Within G₀W₀@HSE06, LiTlTeCl6 in P312 (start: HSE06) is found to have a smallest direct quasiparticle gap from G0W0 on top of HSE06 of 4.58 eV and a minimum direct gap minus fundamental gap (G0W0 on HSE06) of 0.28 eV.
HfNi2ZnSb2 in R3m was studied in GGA-PBE, where its calculated density equals 9.01 g/cm3, its E_compound − E_competing phases equals -14 meV/atom, its cohesive energy Ec equals 4.16 eV/atom and its density of states at the Fermi level equals 0.21 per eV per atom.
KAg2F4 in I4/mmm was studied in r2SCAN+rVV10, where its V/N equals 16.3 A^3/atom.
Within PBE with independent particles and HSE06's gap, at 589 nm, Ba3Er4O9 in R3 (gap: HSE06, wavelength: 589, thickness: 500) (remark: 4f levels left out) is found to have a n at 589 nm (for ħω < direct Eg) of 2.01 and a Δn at 589 nm (for hν < direct Eg) of 0.026.
Within r2SCAN+rVV10, Ti5Sn2S12 in P2/m is found to have an E_f of -1.27 eV/atom.
CdI2-type CoO2 (double counting: following, kelvin: 600) was studied in PBEsol+DMFT at 600 K, where its magnetic-ion contribution to the states at the poorer edge of the DMFT gap (0 if there is no gap or a wide band sets it) equals 0.0 %.
NaMo2O4 in C2/m (element: Li) was studied in r²SCAN, where its strain ε_max after filling with Li equals 6.0 %, its V_avg for Li intercalation equals 1.70 V and its specific capacity Q at full Li insertion equals 94 mAh/g.
Within GGA-PBE, La3Ni2B2N3 in I4/mmm is found to have a V/N of 14.2 A^3/atom. In the lab, La3Ni2B2N3 (I4/mmm) shows a volume of 14.38 Å³/atom (diffraction).
LiNiO2 in Pmmn was studied in r2SCAN+U, where its theoretical energy band gap equals 0.81 eV. As measured, LiNiO2 (R-3m) has a band gap of 0.4 eV (powder).
Na2CoGeO4 in Pc was studied in r2SCAN+U (remark: the magnetic order is undecided), where its site magnetic moment (max.) equals 2.50 Bohr magnetons, its μ_0M_s equals 0.33 T and its energy change from FM to the most stable non-FM ordering equals 0.0 meV per magnetic atom. Experiment gives Na2CoGeO4 (phase not stated) an ordered moment of 3 μB (for Co, 1.2 K).
LiMnBO3 in P-1 (double counting: following, kelvin: 600) was studied in PBEsol+DMFT at 600 K, paramagnetic, where its paramagnetic DFT+DMFT gap equals 5.0 eV, its largest long-lived local moment of the paramagnet along a single axis from dynamical mean-field theory equals 4.9 Bohr magnetons and its largest instantaneous local magnetic moment along one axis from DMFT equals 4.87 Bohr magnetons.
Within r²SCAN, LaPtAs in P-6m2 is found to have an E_f of -1.47 eV/atom.
Within r2SCAN+rVV10, CsNi8Bi8 in P422 (remark: the magnetic order is undecided) is found to have a site magnetic moment (max.) of 0.43 Bohr magnetons, a μ_0M_s of 0.00 T, a Fermi-level spin polarization magnitude of 0.0 % and an energy change from FM to the most stable non-FM ordering of -2 meV per magnetic atom.
Within r²SCAN, Lu2Co2Ga in Immm is found to have a site magnetic moment (max.) of 1.08 Bohr magnetons, a μ_0M_s of 0.00 T, a Fermi-level spin polarization magnitude of 0.0 % and an energy change from FM to the most stable non-FM ordering of -13 meV per magnetic atom.
Within r²SCAN, Ba2PdO3 in Immm is found to have a V/N of 17.5 A^3/atom. Experimentally, it has a volume of 17.39 Å³/atom (diffraction).
Within GGA-PBE, LuRh4Zn3 in Cmmm is found to have a net magnetization of 0.00 μ_B/atom.